DFT results

Q: What does AM05 give for the ordered CdS0.75Te0.25(11-20) surface [R-3m, #166] (9.7 Å film) (remark: doubtful)?
A: The electron work function is 4.8 eV.

Experiment gives S (Fddd) a work function of 5.4 eV.
Task: estimate the PBEsol result for the S(001) surface [Pm-3m, #221] (10.2 Å film) (remark: doubtful: the cells may differ in a second way, such as a distortion that only some of them made, so their differences needn't come from the stated change).
Answer: electron work function 5.5 eV

Task: estimate the r2SCAN result for a thin (001)-oriented layer of NiGe (about 12 Å thick, with Al for the outermost Ge).
Answer: electron work function 4.0 eV

Q: What does BLYP give for the (100) surface of SrAuSi3 [I4mm] (4.4 Å film)?
A: The electron work function is 3.7 eV.

Measurements on CoSi (P213) find a work function of 4.87 eV (polycrystal).
Task: estimate the optB86b-vdW result for the (001) surface of B20 CoSi [P213] (13.2 Å film).
Answer: electron work function 4.7 eV

Task: estimate the LDA result for the TiGeSi(110) surface [F222, #22] (4.2 Å film).
Answer: electron work function 4.0 eV

Task: estimate the PBE result for the monoclinic WP2(100) surface (11.1 Å film).
Answer: electron work function 4.8 eV

Task: estimate the PBEsol result for the CoNiAs2(001) surface [Pnnm, #58] (9.1 Å film).
Answer: electron work function 5.1 eV

Task: estimate the LDA result for the TaW2Mo2(100) surface [C2/m, #12] (6.5 Å film).
Answer: electron work function 4.1 eV

Q: What does PBEsol give for the HfTa2C3(010) surface [Immm, #71] (4.5 Å film)?
A: The electron work function is 3.3 eV.

Experimentally, the (111) surface of Ag (Fm-3m) has a work function of 4.48 eV (fcc, (111) face, secondary electron cutoff).
Task: estimate the PBEsol result for the face-centered cubic Ag(111) surface (21.1 Å film).
Answer: electron work function 4.5 eV

Task: estimate the PBEsol result for the Al2Cu(001) surface [P2/m, #10] (6.5 Å film).
Answer: electron work function 4.4 eV